DFT-r2SCAN predicts that In₂Ti₂O₇ (Pnma) has a theoretical energy gap of 1.6 eV. DD-r²SCANH with spin-orbit coupling gives BaCdO₂ (Pnma) a theoretical energy gap of 3.0 eV. DFT-HSE06 predicts that Hg₅Br₂ (C2/m) has a theoretical energy gap of 0.0 eV. G0W0 with spin-orbit coupling predicts that Mg₄Te₃S (Pmm2) has a theoretical energy gap of 3.4 eV. DFT-HSE06 gives Sc₃AgS (Pnma) a theoretical energy gap of 0.0 eV. DFT-r2SCAN gives TbCu₄Al₈ (I4/mmm) (remark: 4f levels left out) a theoretical energy gap of 0.0 eV. r²SCAN+rVV10 gives Ca₃PdN (Pm3̄m) a theoretical energy gap of 0.0 eV. DD-RSH-CAM with spin-orbit coupling gives chalcopyrite AgAlTe₂ a theoretical energy gap of 2.3 eV. Measurements on it find a band gap of 2.35 eV (chalcopyrite). DFT-HSE06 gives Bi2Ga4O9 (P21212) a theoretical energy gap of 4.2 eV. As measured, Bi2Ga4O9 (Pbam) has a band gap of 2.75 eV (powder). DFT-r2SCAN gives Cr₃Pd₁₃ (I4/mmm) a theoretical energy gap of 0.0 eV. DFT-HSE06 predicts that BiAl7Si16O42(O2)3 (P1) has a theoretical energy gap of 3.6 eV. DFT-HSE06 gives BaCaTi₂O₆ (Amm2) a theoretical energy gap of 3.8 eV. r²SCANh gives Ag₇CuZn₁₆B₈O₃₂ (I4̄2m) a theoretical energy gap of 1.0 eV. G0W0 with spin-orbit coupling gives Sb₂TeS₂ (Pnma) a theoretical energy gap of 1.1 eV. DFT-HSE06 predicts that CaAl2O4 (P21) has a theoretical energy gap of 6.1 eV. DFT-HSE06 gives ScInTe₃ (Cmc2₁) a theoretical energy gap of 1.3 eV.